Computed values

half-Heusler LaPdBi by PBE0 => cell length a 6.908 Å; vs measured: a = 6.82 Å
ilmenite FeTiO3 by rev-vdW-DF2 => formation energy per atom -2.38 eV/atom; vs measured: formation enthalpy -1246.4 kJ/mol (298 K)